Computed values

compound; space group; case; functional; remark; volume per atom [Å³ per atom]; experiment
KNa3Cu2As2; Pm; -; r2SCAN+D3(BJ); -; 22; -
half-Heusler MnCoTe; -; -; rMS-RPBEl; -; 16; -
Y4GaN5; Immm; -; OFR2; -; 14; -
LiTa3O8; Cm; -; PBEsol; -; 13; LiTa3O8 (C2/c): volume = 11.41 Å³/atom (diffraction)
Ti2S2SeTe; P3m1; -; r2SCAN+rVV10; -; 22; -
TiZr3N4; Pmmm; -; r2SCAN; -; 11; -
SnGeTe; P4/nmm; -; PBEsol; -; 25; -
Ba2Cu3S5; Cmmm; (001)-plane biaxial strain: +3%; HISS; doubtful: it relaxed to a cell whose proportions differ from the given one's by over 8%; 26; -
MgHgZn3Te5; R3m; -; PBEsol; -; 30; -
CsNdS2; R-3m; -; r2SCAN0; -; 31; -
ScBiV2O8; I-4m2; -; LDA; -; 12; -
Hg4As5P3; P1; -; HISS; -; 25; -
W3Ru5; P-6m2; -; PBEsol; -; 14; -
In2PAs; P3m1; (0001)-plane biaxial strain: -2.4%; PBEsol; -; 26; -
ZnAlBS4; I-4; -; SevenNet-0 (machine-learned potential); -; 19; -
Ti2AlC; R-3m; -; AM05; -; 14; -